With r2SCAN+rVV10, we obtain for Rb3YU2S6 in C2/m a V/N of 28.1 Å³ per atom.
Calculations on W8Ru in I4/mmm with r²SCAN yield a V/N of 15.7 Å³ per atom.
Calculations on CoFe<sub>2</sub>V<sub>2</sub> in No. 63 with r²SCAN yield a V/N of 12.1 Å³ per atom.
With r²SCAN, we obtain for K3MnO3Se in R3c a V/N of 21.9 Å³ per atom.
With r²SCAN, we obtain for Rb<sub>2</sub>PtC<sub>2</sub>O<sub>6</sub> in No. 12 a V/N of 15.7 Å³ per atom.
With r²SCAN, we obtain for AgSrBa in No. 61 a V/N of 42.8 Å³ per atom.
Calculations on Ga<sub>2</sub>Ni<sub>6</sub>La<sub>3</sub> in No. 229 with r²SCAN yield a V/N of 17.0 Å³ per atom.
Calculations on Sc5Co2Sb in I4/mcm with r²SCAN yield a V/N of 20.2 Å³ per atom.
Calculations on Pd<sub>5</sub>BaGe<sub>3</sub> in No. 63 with r²SCAN yield a V/N of 18.8 Å³ per atom.
With r²SCAN, we obtain for Pd<sub>5</sub>Ni<sub>4</sub> in No. 139 a V/N of 13.3 Å³ per atom.
With r2SCAN+rVV10, we obtain for MgGeF6·6H2O in P21/c a V/N of 9.7 Å³ per atom. In experiments on it, the volume is 10.17 Å³/atom (diffraction).
With r²SCAN, we obtain for ScMnSi2 in Pbam a V/N of 14.8 Å³ per atom.
With r²SCAN, we obtain for MoTiP in No. 189 a V/N of 14.3 Å³ per atom.
With r²SCAN, we obtain for SnAu<sub>2</sub>Y in No. 194 a V/N of 22.1 Å³ per atom.
With r²SCAN, we obtain for TlAu<sub>3</sub>Cs<sub>4</sub> in No. 25 a V/N of 43.4 Å³ per atom.
With r²SCAN, we obtain for Sn<sub>4</sub>Zn<sub>3</sub>PdSr<sub>2</sub> in No. 115 a V/N of 24.1 Å³ per atom.
With r2SCAN+rVV10, we obtain for Bi<sub>2</sub>SrS<sub>4</sub> in No. 62 a V/N of 25.7 Å³ per atom.
With r²SCAN, we obtain for AgSc<sub>3</sub>N in No. 221 a V/N of 17.3 Å³ per atom.
Calculations on AgTl<sub>3</sub>I<sub>5</sub> in No. 190 with r2SCAN+rVV10 yield a V/N of 34.7 Å³ per atom. Experimentally, it has a volume of 35.44 Å³/atom (diffraction).
Calculations on NaCu2NpCl8 in P-1 with r2SCAN+rVV10 yield a V/N of 25.0 Å³ per atom.
Calculations on Co<sub>2</sub>P<sub>3</sub>O<sub>10</sub> in No. 2 with r2SCAN+U yield a V/N of 15.0 Å³ per atom.
Calculations on Cs2VOF4·H2O in C2/c with r2SCAN+U yield a V/N of 15.8 Å³ per atom.
Calculations on V<sub>2</sub>O<sub>6</sub>As in No. 19 with r2SCAN+U yield a V/N of 11.1 Å³ per atom.
Calculations on Sn<sub>2</sub>GaCeCl<sub>8</sub> in No. 2 with r2SCAN+U yield a V/N of 31.5 Å³ per atom.
With r2SCAN+rVV10, we obtain for Pa<sub>3</sub>NaCs<sub>2</sub>S<sub>8</sub> in No. 160 a V/N of 34.5 Å³ per atom.
Calculations on Rb2HgNpCl6 in R3 with r2SCAN+U yield a V/N of 40.8 Å³ per atom.
With r²SCAN, we obtain for Zn<sub>4</sub>NiMg<sub>5</sub> in No. 123 a V/N of 16.5 Å³ per atom.
With r2SCAN+U, we obtain for RhCu<sub>3</sub>Rb<sub>2</sub>F<sub>12</sub> in No. 166 a V/N of 15.6 Å³ per atom.
With r²SCAN, we obtain for Y<sub>6</sub>GeAs<sub>3</sub>S<sub>2</sub> in No. 12 a V/N of 23.8 Å³ per atom.
Calculations on Pd<sub>2</sub>YSi<sub>2</sub> in No. 139 with r²SCAN yield a V/N of 17.0 Å³ per atom.
Calculations on CuTaTe3 in #62 with r2SCAN+rVV10 yield a V/N of 26.2 Å³ per atom.
Calculations on Pb<sub>6</sub>Sb<sub>2</sub>O<sub>13</sub> in No. 44 with r²SCAN yield a V/N of 14.9 Å³ per atom.